Calculated properties

Compound & Space group & Case & Method & Remark & Result & measured \\
\hline
Si6Ge5Sn & P3m1 & - & DFT (r2SCAN) & - & lattice constant a 3.973 Å; lattice constant c 19.51 Å & - \\
TaReS$_{4}$ & Pm, #6 & - & PBE+D3(BJ) & - & lattice constant a 5.507 Å; lattice constant b 3.183 Å; lattice constant c 6.305 Å; density 7.800 g/cm³; mean distance to the nearest neighbour 2.401 Å; mean distance from Re to its 6 nearest neighbours 2.396 Å & - \\
ZrTi2N3 & I4/mmm & - & DFT (r2SCAN) & - & lattice constant a 3.100 Å; lattice constant c 13.11 Å & - \\
HfSiC$_{2}$ & P3m1, #156 & N$_{C}$ center (next to 1 Si), 1/16 substitution & DFT (r2SCAN) & - & lattice constant a 3.310 Å; lattice constant c 10.95 Å; mean distance from the doped site to its nearest neighbour 1.795 Å; change in volume per atom -0.778 % & - \\
MgTiN$_{2}$ & Pnma, #62 & O$_{N}$ center (next to 2 Mg and 3 Ti), 1/16 substitution & DFT (r2SCAN) & - & lattice constant a 6.055 Å; lattice constant b 4.263 Å; lattice constant c 7.086 Å; mean distance from the doped site to its 5 nearest neighbours 2.118 Å; change in volume per atom -0.073 % & - \\
GaBP$_{2}$ & R3m, #160 & Si$_{B}$ center, biaxial ε$_{∥}$ = +1% in (0001) ({111} in cubic indices), 25% Si & DFT-PBE & - & lattice constant a 3.581 Å; lattice constant c 17.99 Å; mean distance from the doped site to its 4 nearest neighbours 2.287 Å; change in volume per atom 1.812 % & - \\
Zr2Ti2CN3 & R3m & - & DFT (r2SCAN) & - & lattice constant a 3.152 Å; lattice constant c 30.77 Å & - \\
CdHgTe$_{2}$ & P$\bar{4}$m2, #115 & - & DFT (r2SCAN) & - & lattice constant a 4.648 Å; lattice constant c 6.560 Å & - \\
GaAlAs2 & R3m & Mg substituting for Al (site 2 of 2), 1 in 8 & DFT-PBE & - & lattice constant a 4.074 Å; lattice constant c 40.08 Å; mean distance from the doped site to its 4 nearest neighbours 2.572 Å; change in volume per atom 0.897 % & - \\
Y$_{3}$Sc$_{4}$N$_{7}$ & C2/m, #12 & O$_{N}$ center (next to 3 Sc and 3 Y), 7.14% O-doped & DFT (r2SCAN) & - & lattice constant a 14.46 Å; lattice constant b 3.296 Å; lattice constant c 8.107 Å; mean distance from the doped site to its 6 nearest neighbours 2.380 Å; change in volume per atom -0.525 % & - \\
Ge2N2O & Imm2 & - & DFT-PBE & - & lattice constant a 3.110 Å; lattice constant b 9.349 Å; lattice constant c 4.929 Å; density 4.386 g/cm³; mean distance to the nearest neighbour 1.819 Å; shortest distance between two atoms 1.794 Å & - \\
Au & Cmcm & under +0.8% of biaxial strain in the (11-20) plane & DFT-PBE & doubtful & lattice constant a 2.871 Å & - \\
B3 beryllium selenide & - & Cl$_{Se}$ center, 1/27 substitution & DFT-PBEsol & - & lattice constant a 5.137 Å; mean distance from the doped site to its 4 nearest neighbours 2.338 Å; change in volume per atom -0.285 % & - \\
Al$_{6}$P$_{2}$NAs$_{3}$ & P31m, #157 & Er$_{Al}$ center (site 1 of 3), 1/18 substitution & DFT-PBE & - & lattice constant a 6.602 Å; lattice constant c 6.432 Å; mean distance from the doped site to its nearest neighbour 2.290 Å; change in volume per atom 1.940 % & - \\
In$_{3}$GaPAs$_{3}$ & Pmm2, #25 & - & DFT-PBEsol & - & lattice constant a 4.186 Å; lattice constant b 8.396 Å; lattice constant c 5.933 Å & - \\
MgCu2-type dysprosium dialuminide & - & - & DFT-PBE & - & lattice constant a 7.851 Å & a = 7.835 Å (powder, Debye-Scherrer XRD) \\
tetragonal tungsten silicide & - & Ge$_{Si}$ center, 1/18 substitution & DFT-PBEsol & - & lattice constant a 3.211 Å; lattice constant c 7.837 Å; mean distance from the doped site to its 10 nearest neighbours 2.639 Å; change in volume per atom 0.637 % & - \\
Pb$_{5}$SSe$_{4}$ & I4/mmm, #139 & - & DFT-PBEsol & - & lattice constant a 4.286 Å; lattice constant c 30.29 Å; density 8.263 g/cm³; mean distance to the nearest neighbour 3.003 Å; shortest distance between two atoms 2.953 Å & - \\
Ta3Al5 & Pmmm & Sn substituting for Al (site 1 of 4), 10% Sn & DFT-PBE & - & lattice constant a 3.886 Å; lattice constant b 4.136 Å; lattice constant c 8.366 Å; mean distance from the doped site to its 12 nearest neighbours 2.929 Å; change in volume per atom 2.541 % & - \\
willemite-II trisilicon tetranitride & - & C$_{N}$ center, 1/16 substitution & DFT-PBE & - & lattice constant a 6.534 Å; mean distance from the doped site to its 3 nearest neighbours 1.834 Å; change in volume per atom 1.196 % & - \\
BaPbSn2O6 & I-42m & - & DFT-PBE & - & lattice constant a 5.846 Å; lattice constant c 8.409 Å & - \\
Ir$_{4}$SiGe$_{3}$ & R3, #146 & Ga$_{Si}$ center, 1/4 substitution & DFT-PBEsol & - & lattice constant a 6.863 Å; lattice constant c 8.327 Å; mean distance from the doped site to its 13 nearest neighbours 2.806 Å; change in volume per atom 0.460 % & - \\
CaMg$_{4}$Y & P$\bar{6}$m2, #187 & - & DFT-PBEsol & - & lattice constant a 6.095 Å; lattice constant c 9.822 Å; density 2.377 g/cm³; mean distance to the nearest neighbour 3.169 Å; mean distance from Ca to its 16 nearest neighbours 3.601 Å & - \\
ThGaSi & I$\bar{4}$m2, #119 & - & DFT (r2SCAN) & - & lattice constant a 4.230 Å; lattice constant c 14.35 Å & - \\